Computed values

Q: What does SCAN+rVV10 give for trigonal Sc3GaAl2N6 (space group P3m1)?
A: The electron effective mass is 1.14 m₀.

Q: What does r2SCAN+D3(BJ) give for Nb5W (space group C2/m)?
A: The mean atomic volume is 17 A^3/atom.

Q: What does r2SCAN give for tetragonal aluminum nitride (AlN) (space group P42/mnm) (-1% biaxial strain parallel to (110))?
A: The theoretical minimum direct band gap is 4.648 eV.
As measured, AlN (F-43m) has a smallest direct gap of 5.93 eV (film, spectroscopic ellipsometry).

Task: estimate the HSE06 result for trigonal Y3LuO6 (space group P3m1) (lattice fixed to that of La3LuO6).
Answer: theoretical VBM–CBM gap 5.0 eV

Q: What does PBEsol give for tetragonal LuNi2Si2 (space group I4/mmm) (remark: without LO-TO splitting)?
A: The ω_max(Γ) is 438 cm⁻¹.

Task: estimate the HSE06+BSE result for cubic gallium niobate (GaNbO4) (space group F-43m) (+0.75% uniaxial deformation along [110]).
Answer: E_b (lowest direct exciton) 2.563 eV, lowest optically allowed excitonic transition energy 4.254 eV and refractive index n at 589 nm with electron-hole interaction 1.678

Q: What does PBEsol give for SnGe2 (space group I41/amd) (remark: doubtful; metallic, and in good metals electrons carry most of the heat; the lattice part leaves out scattering by electrons, so may be too high)?
A: The c-axis component of the lattice thermal conductivity tensor at 300 K is 19.36 W/(m K).

Q: What does r2SCAN give for BaPdAs (space group P-6m2) (remark: doubtful: two programs disagree under PBEsol)?
A: The phonon-limited basal-plane resistivity at 300 K is 21.94 μΩ-cm, the phonon-limited electrical resistivity ρ_c at 300 K is 419.4 μΩ-cm and the total EPC strength λ is 0.507.

Task: estimate the PBEsol result for orthorhombic ZrNbW (space group Imma).
Answer: near-Fermi-level density of states (DOS, window half-width ≈ 0.4 eV) 1.055 states/eV per atom

Task: estimate the GFN1-xTB (tight binding) result for monoclinic AlB3P3As (space group Pm).
Answer: direction-averaged hole mass m_h (harmonic mean) 0.253 m₀

Q: What does PBEsol give for rhombohedral HgZn3S3Te (space group R3m) (-0.8% uniaxial deformation along [1-100]) (remark: doubtful: the cells may differ in a second way, such as a distortion that only some of them made, so their differences needn't come from the stated change; without LO-TO splitting)?
A: The ω_max(Γ) is 321 cm⁻¹.

Q: What does PBEsol give for tetragonal MgBeSe2 (space group P-4m2)?
A: The κ_l,avg (300 K) is 21.47 W/(m K), the lattice thermal conductivity perpendicular to the c axis at 300 K is 24.31 W/(m K) and the average κ_L at 300 K (isotopically pure) is 23.61 W/(m K).

Task: estimate the PBE0 result for BaPdO3 (space group P63mc).
Answer: theoretical VBM–CBM gap 4.1 eV

Task: estimate the PBEsol result for monoclinic V3Si2Ge4 (space group C2).
Answer: mean atomic volume 14 A^3/atom

Task: estimate the GLLB-SC result for XeCl2 (space group I4/mmm) (remark: doubtful).
Answer: electron effective mass 1.54 m₀

Task: estimate the PBEsol result for orthorhombic CaAgAsO4 (space group Cmcm) (remark: without LO-TO splitting).
Answer: ω_max(Γ) 820 cm⁻¹